ordered AlTlS₀.₅Se₁.₅ (No. 156), biaxial ε∥ = -2%, (0001) plane by GW (G0W0@HSE06) → calculated minimum direct band gap 1.752 eV
BaSrZnTeO6 (F-43m) by mBJ → calculated minimum direct band gap 3.259 eV
KCuSe (No. 187) by MN15-L → calculated minimum direct band gap 0.588 eV
stannite Cu₂CdGeSe₄, (001)-plane biaxial strain: -3.6%, cell clamped out of plane by PBE0+SOC → calculated minimum direct band gap 1.721 eV, strain energy Es 28.42 meV atom⁻¹, mean in-plane stress (negative in compression) -5.890 GPa [lab value: unstrained Cu2CdGeSe4 (I-42m): band gap = 1.14 eV (powder, external quantum efficiency edge)]
Cs2Cu2Cl2IBr (Amm2), +1.5% uniaxial strain along [001] by DD-RSH-CAM → calculated minimum direct band gap 5.216 eV
ordered AuBr₀.₅I₀.₅ (No. 113), [110] axis strained uniaxially by -0.5% by GW (G0W0@HSE06) → calculated minimum direct band gap 2.793 eV
BaCd2O3 (Immm) by Hartree-Fock+SOC → calculated minimum direct band gap 9.490 eV
RbBe₂F₅ (No. 5) by r2SCAN → calculated minimum direct band gap 8.230 eV
Sc₂YGaN₄ (No. 12), lattice fixed to that of Sc₂InGaN₄ by PBEsol → calculated minimum direct band gap 1.116 eV
NaScAg₂Cl₆ (No. 146) by r2SCAN → calculated minimum direct band gap 3.119 eV
Ag₂PbGeS₂Se₂ (No. 5) by PBEsol0 → calculated minimum direct band gap 2.369 eV
Na₂CdSiSe₄ (No. 82) by r2SCAN+D3(BJ) → calculated minimum direct band gap 2.695 eV